Simulation summary

| crystal | symmetry | case | functional | remark | result | experimental value |
|---|---|---|---|---|---|---|
| Hf2WAl3 | R-3m, #166 | uniaxial strain ε = -1.5% along [0001] | LDA (VWN) | - | computed band gap 0.00 eV | - |
| GaAl2BP4 | R3m, #160 | - | DFT-r2SCAN | doubtful | one-third of the trace of the high-frequency dielectric tensor 8.636; directionally averaged long-wavelength refractive index 2.939 | - |
| Sn2C | I-4m2 | - | SOGGA11 | - | mean atomic volume 21.7 Å^3/atom | - |
| Sc3Y2Al2N7 | R-3m, #166 | - | PET-OMat-S (machine-learned potential) | - | heat of formation -1.58 eV atom⁻¹ | - |
| AuSn | I4/mmm, #139 | - | DFT-HSE06 | - | density of states N(E) averaged over approximately E_F ± 0.4 eV 0.405 states/eV per atom | - |
| VMoC2 | R3m | - | BLYP | - | density of states N(E) averaged over approximately E_F ± 0.2 eV 0.548 states/eV per atom; ⟨v_F⟩ 3.332 10⁵ m/s | - |
| Li3TaSe2Te2 | Cmm2 | - | DFT-r2SCAN | doubtful | electron band mass 1.41 m_0 | - |
| beta-cristobalite SiO2 | I-42d | +4.5% biaxial strain in the (110) plane, other dimensions held | MACE-MPA-0 (machine-learned potential) | without LO-TO splitting | top zone-centre optical mode 1115 cm-1 | unstrained SiO2 (rutile (stishovite), P42/mnm): highest zone-centre phonon = 967 cm⁻¹ (Raman scattering) |